We ran DFT (LDA) on ordered Li3OCl0.5Br0.5 (P4/mmm, No. 123) (-1% biaxial strain parallel to (001)) and found that its average electron effective mass is 0.41 m_0. We ran DFT-PBE on a 2D form of ordered Hf0.5Ti0.5SSe (biaxial strain ε∥ = +1.5%) and found that its CBM depth below vacuum is 5.40 eV. When Zr3Sn (Fm-3m, No. 225) is calculated with DFT-PBE, the V/N is 22.7 Å^3/atom. Experimentally, Zr3Sn (Pm-3n) has a volume of 22.31 Å³/atom (diffraction). We ran DFT-PBEsol on CdMnSeTe (Cm, No. 8) (+0.75% uniaxial strain parallel to [100]) and found that its total magnetic moment per atom is 0.00 Bohr magnetons per atom. When monoclinic FeNbO4 (P2/c) is calculated with AM05 (remark: not the ground state), the total magnetic moment per atom is 0.83 Bohr magnetons per atom. We ran DFT-PBE on alpha-cadmium sulfate and found that its V/N is 13.0 Å^3/atom. Experimentally, it has a volume of 12.12 Å³/atom (diffraction). We ran HSE06@PBE on TlAlF4 (I4/mcm) and found that its theoretical minimum direct band gap is 5.329 eV. When tantalum arsenide (P-6m2, No. 187) (-3% biaxial strain parallel to (0001)) is calculated with DFT-PBE, the DOS within ~0.2 eV of EF is 0.103 states/eV per atom, the strain energy Es is 24.52 meV per atom and the average in-plane stress (tensile positive) is -7.620 GPa. We ran DFT-PBE on ordered CsI0.75Br0.25 (Im-3m, No. 229) and found that its a-axis lattice constant is 9.222 Å, its ρ is 4.202 g/cm3, its average nearest-neighbor distance is 3.993 Å, its shortest Br–X distance (X in the first shell) is 3.993 Å and its maximum distance from Br to its first-shell neighbors is 3.993 Å. When MoCo3 (Pm-3m) is calculated with DFT-PBE, the total magnetic moment per atom is 0.08 Bohr magnetons per atom. We ran DFT (LDA) on a 2D form of chromium(III) chloride (biaxial strain ε∥ = +2%) and found that its CBM depth below vacuum is 4.94 eV. We ran DFT-PBEsol on LuSc4N5 (I4/m, No. 87) and found that its enthalpy of formation is -2.03 eV per atom. We ran SevenNet-l3i5 (machine-learned potential) on IrCoNi2Si8 (P2/m, No. 10) and found that its enthalpy of formation is -0.43 eV per atom. We ran DFT-PBEsol on Y2CdSe4 (P3m1, No. 156) (remark: without LO-TO splitting) and found that its top zone-centre optical mode is 314 1/cm. When MnAgBr2 (R3m, No. 160) is calculated with DFT-PBEsol, the DOS within ~0.2 eV of EF is 0.494 states/eV per atom, the ⟨vF⟩ is 1.618 10⁵ m/s, the spin polarisation of the electronic states near the Fermi level is -80.08 % and the largest atomic spin magnetic moment is 3.806 Bohr magnetons. We ran DFT-PBE on SnCSi6 (R3m, No. 160) and found that its enthalpy of formation is 0.28 eV per atom.